DFT results

| compound | symmetry | case | method | remark | cell volume per atom [Å³/atom] | experiment |
|---|---|---|---|---|---|---|
| Gd2Ru2In3 | Pnma | - | PBE+U | - | 22 | - |
| CsLiAu2Cl6 | I-4m2 | at 1.5 GPa | PET-OMat-S (machine-learned potential) | - | 28 | - |
| AlC2Nb3 | P63/mmc, no. 194 | -1% (0001) biaxial strain | DFT (PBEsol) | - | 13 | - |
| ordered TiTa0.5Nb0.5O4 | Pm, no. 6 | +1.6% (100) biaxial strain | DFT (PBEsol) | - | 11 | - |
| O8Sr2TeW | I-4, no. 82 | - | DFT (PBEsol) | - | 14 | - |
| cubic rhenium trioxide | Pm-3m, no. 221 | - | r2SCAN+SOC | - | 13 | volume 13.02 Å³/atom (diffraction) |
| ZrSSe | P3m1 | - | PET-OMAD-S+D3(BJ) (machine-learned potential) | - | 21 | - |
| cubic barium titanate | Pm-3m, no. 221 | - | rSCAN | - | 13 | volume 13.61 Å³/atom (diffraction) |
| Ti2CoCuSn2 | P3m1 | - | DFT (PBE) | - | 17 | - |
| h-tungsten trioxide | P6/mmm, no. 191 | - | SevenNet-0 (machine-learned potential) | - | 16 | volume 14.99 Å³/atom (diffraction) |
| Ag2PbO2 | C2/c | -3% uniaxial strain along [100] | PET-MAD-S 1.6 (machine-learned potential) | - | 18 | unstrained Ag2PbO2 (C2/c): volume 17.34 Å³/atom (diffraction) |
| In5TlBi6 | P-4m2 | - | DFT (PBEsol) | - | 29 | - |
| Se (selenium) | P3121, no. 152 | - | DFT (PBE) | doubtful: it relaxed to a cell whose proportions differ from the given one's by over 8% | 28 | volume 26.10 Å³/atom (diffraction) |
| RuCo2NiSi8 | R3m | -1% uniaxial strain along [0001] | MACE-MPA-0 (machine-learned potential) | - | 14 | - |
| ordered Ga0.5Al0.5N | P3m1, no. 156 | -1.6% (0001) biaxial strain | DFT (r2SCAN) | - | 11 | - |
| Cu (copper) | - | pressure: 4 GPa | MEAM (force field) | - | 11 | Cu (Fm-3m) at ambient pressure: volume 11.81 Å³/atom (diffraction) |